DFT results

LaBr2F (P63/mmc) was studied in r²SCAN, where its volume equals 28.1 Å³ per atom.
VRh2Be (Fm-3m, no. 225) was studied in r²SCAN, where its volume equals 12.3 Å³ per atom.
Within r²SCAN, GdNi2Ga (Pmma, no. 51) is found to have a volume of 16.3 Å³ per atom.
Ba2GaSnN (P21/m, no. 11) was studied in r²SCAN, where its volume equals 29.6 Å³ per atom.
Ca3Pt4Cd8 (Fm-3m, no. 225) was studied in r²SCAN, where its volume equals 20.7 Å³ per atom. Experimentally, Ca3Pt4Cd8 (Fm-3m) has a volume of 20.55 Å³/atom (293 K, diffraction).
Rb4OsO4 (C2/m, no. 12) was studied in r²SCAN, where its volume equals 21.5 Å³ per atom.
SrAg2In2 (Pnma, no. 62) was studied in r²SCAN, where its volume equals 25.2 Å³ per atom.
Within r²SCAN, La3CrSi6O18 (P312, no. 149) is found to have a volume of 13.7 Å³ per atom.
Within HSE06, La8Sc7InO24 (P-1, no. 2) is found to have a volume of 13.3 Å³ per atom.
B1 HoSb was studied in r²SCAN, where its volume equals 29.2 Å³ per atom. As measured, it has a volume of 28.79 Å³/atom (diffraction).
Heusler Ni2NbGa was studied in r²SCAN+rVV10, where its volume equals 12.9 Å³ per atom.
Sr7Ag8Mg(AsO4)8 (Cm, no. 8) was studied in HSE06, where its volume equals 14.8 Å³ per atom.
Within r²SCAN+rVV10, LaBiSb (P4/nmm) is found to have a volume of 31.6 Å³ per atom.
Within r²SCAN, ε-FeSi (P213) (no spin) is found to have a volume of 10.7 Å³ per atom.
Ca3PbFe12Ti16O48 (R3, no. 146) was studied in r²SCAN+U, where its volume equals 10.5 Å³ per atom.
BaRu2O8 (C2/m) was studied in r²SCAN, where its volume equals 16.4 Å³ per atom.